First-principles data

Cd2 Se3 Zn1 (Cmc2_1, no. 36) by r2SCAN meta-GGA => modulus of rigidity 19 GPa, modulus of elasticity in tension 50 GPa
Bi1 In3 Te2 (P-3m1, no. 164) by r²SCAN+rVV10 => modulus of rigidity 21 GPa, modulus of elasticity in tension 55 GPa
B1 O3 Rh1 (R-3c, no. 167) by HSE06 hybrid DFT => calculated VBM–CBM gap 3.1 eV
Ir1 Mn3 Nb2 (P6_3/mmc, no. 194) by r2SCAN meta-GGA => E_form -0.3 eV atom⁻¹
Ge3 Sc5 (P6_3/mcm, no. 193) by anisotropic Eliashberg theory in r²SCAN => anisotropic Eliashberg Tc with the r2SCAN functional (incl. SOC correction, if any) 0.0 K
Ca1 Cu2 La2 O6 (I4/mmm, no. 139) by r²SCAN+U => bulk elastic modulus 145 GPa
BaRh2B2 (I4/mmm) by r²SCAN, with independent particles => film extinction coefficient at 365 nm 1.85, refractive index n of the film at 365 nm 2.36
Sr2SnO4 (strontium orthostannate) (Cmce, no. 64) by HSE06 hybrid DFT => calculated smallest valence-to-conduction band separation at the same k-point 4.72 eV [experiment: optical gap 4.6 eV (roughly, at an unstated temperature, by optical absorption)]